DFT results

Q: What does PBE+D3(BJ) give for InGaAlAs<sub>3</sub> (indium gallium aluminum arsenide) (space group P3m1) (+1.5% uniaxial strain along [11-20])?
A: The volume is 25 Å³/atom.

Q: What does DFT (PBEsol) give for Zr<sub>2</sub>CN (space group R-3m) (+1% biaxial strain in the (0001) plane, other dimensions held)?
A: The density of states within about 0.2 eV of the Fermi level is 0.257 states/eV per atom, the mean Fermi velocity is 8.056 10⁵ m/s, the energy relative to the unstrained cell is 4.443 meV/atom and the mean in-plane stress, positive in tension is 5.856 GPa.

Task: estimate the DFT-LDA result for ZrHf2TiS8 (space group C222) (+1% uniaxial strain along [001]).
Answer: energy relative to the unstrained cell 0.614 meV/atom and uniaxial stress, positive in tension 0.957 GPa

Task: estimate the DFT (PBEsol) result for ScTaNb<sub>2</sub>Mn<sub>2</sub> intermetallic (space group Imm2) (at 15 GPa).
Answer: lattice constant a 4.988 Å, lattice constant b 5.259 Å, lattice constant c 6.760 Å, density 9.768 g/cm³, mean distance to the nearest neighbour 2.569 Å and shortest distance from Ta to its first shell of neighbours 2.741 Å

Q: What does DFT (r2SCAN) give for hexagonal Na<sub>3</sub>Sb (space group P6<sub>3</sub>/mmc) (-1.5% biaxial strain in the (0001) plane)?
A: The lowest optical phonon at the zone centre (negative if imaginary) is 48.21 cm⁻¹.

Q: What does HSE06@PBE give for GaAl<sub>2</sub>P<sub>3</sub> (gallium aluminum phosphide) (space group P3m1)?
A: The calculated band gap is 2.3 eV.

Q: What does GFN1-xTB (tight binding) give for Ti<sub>3</sub>CN<sub>2</sub> (space group P-3m1) (+0.5% biaxial strain in the (0001) plane)?
A: The volume is 9 Å³/atom.

Task: estimate the DFT (r2SCAN) result for CsTlCrO<sub>3</sub> (cesium thallium chromium oxide) (space group Cmcm).
Answer: largest spin moment on one atom 1.930 μB

Q: What does DFT (r2SCAN) give for NbW<sub>2</sub>Mo<sub>3</sub>C<sub>6</sub> (niobium tungsten molybdenum carbide) (space group P3m1) (+1.5% uniaxial strain along [11-20])?
A: The mean transverse strain is -0.374 %.

Task: estimate the DFT (PBE) result for Hf4TiO10 (space group C2/m).
Answer: volume 11 Å³/atom

Q: What does DFT (PBEsol) give for Sn6C5Ge (space group P3m1) (at 8 GPa)?
A: The calculated band gap is 0.0 eV.

Task: estimate the rev-vdW-DF2 result for Pd<sub>3</sub>P<sub>2</sub>S<sub>8</sub> (space group P-3m1) (+3% uniaxial strain along [1-100], other dimensions held).
Answer: calculated smallest direct gap 1.438 eV

Q: What does DFT (PBE) give for MoMn intermetallic (space group P4/mmm)?
A: The magnetic moment is 0.0 μB/atom.

Task: estimate the DFT-LDA result for Mg7ZnSe6Te2 (space group Amm2) (remark: doubtful).
Answer: hole mass (harmonic mean over directions) 0.668 m_e

Task: estimate the DFT (r2SCAN) result for V<sub>4</sub>CN<sub>3</sub> (space group Pm-3m) (-1.2% uniaxial strain along [001]).
Answer: density of states within about 0.2 eV of the Fermi level 0.724 states/eV per atom and uniaxial stress, positive in tension -8.475 GPa

Q: What does DFT-LDA give for wurtzite GaAs?
A: The elastic constant C33 is 163.2 GPa, the elastic constant C44 is 36.93 GPa, the Poisson's ratio (Hill average) is 0.244, the Vickers hardness (empirical estimate) is 6.854 GPa, the longitudinal speed of sound in a polycrystal is 4.976 km/s and the transverse speed of sound in a polycrystal is 2.896 km/s.
Measurements on GaAs (F-43m) find a Poisson's ratio of 0.25, a Knoop hardness of 7.35 GPa (Knoop microindentation), a longitudinal speed of sound of 5.09 km/s (298 K) and a transverse speed of sound of 3.35 km/s (single crystal, 300 K, piezoelectrically active shear mode).